DFT results

Crystal & Symmetry & Case & Method & Remark & Result & experiment \\
\hline
Cs2UO2I4 & C2/m & - & BEEF-vdW & doubtful & mean electron mass 5.68 electron masses & - \\
C4H2N10O7 & Pc & at 6 GPa & PET-OMAD-S+D3(BJ) (machine-learned potential) & - & volume 8.8 Å³ per atom & C4H2N10O7 (Pc) at ambient pressure: volume = 10.80 Å³/atom (173 K, diffraction) \\
1T-palladium diselenide & - & uniaxial strain ε = -1% along [1$\bar{1}$00] & PBEsol+DMFT & - & largest lasting moment of a d shell in the paramagnet 0.040 μB; largest instantaneous moment of a d shell 0.961 μB; mass enhancement of the quasiparticles 1.034 & - \\
ScAl$_2$N$_3$ & Amm2 & - & mBJ & - & mean electron mass 0.79 electron masses & - \\
GeSe$_3$ & P2$_1$/m & - & r2SCAN+rVV10 & doubtful: the gap is so narrow that the bands may be crossed or inverted & calculated smallest direct gap 0.356 eV & - \\
HfTi2Cr2N5 & R3m & -3.6% biaxial strain in the (10-10) plane & r²SCAN & - & density of states within about 0.2 eV of the Fermi level 0.270 states/eV per atom; spin polarisation near the Fermi level -26.47 %; largest spin moment on one atom 2.294 μB; energy relative to the unstrained cell 46.92 meV/atom; mean in-plane stress, positive in tension -22.50 GPa & - \\
IrCu & Pm$\bar{3}$m & - & LDA & - & volume 12.4 Å³ per atom & - \\
Rb$_2$MgCl$_2$Br$_2$ & I4/mmm & - & optPBE-vdW & - & elastic Debye temperature 182.9 K & - \\
Pt$_5$CdSi & P4/mmm & - & r2SCAN+SOC & - & density of states within about 0.2 eV of the Fermi level 0.570 states/eV per atom & - \\
MgPb$_3$S$_3$Se & R3m & under biaxial strain of +1.5% in the (0001) plane & TASK & - & median energy of the optical transitions 4.445 eV & - \\
Ca$_2$CdPBi & Cmc2$_1$ & uniaxial strain ε = -2.25% along [100] & GAM & - & volume 28.4 Å³ per atom & - \\
La$_3$SnN$_2$ & I4/mmm & - & AM05 & - & energy of formation -1.19 eV per atom & - \\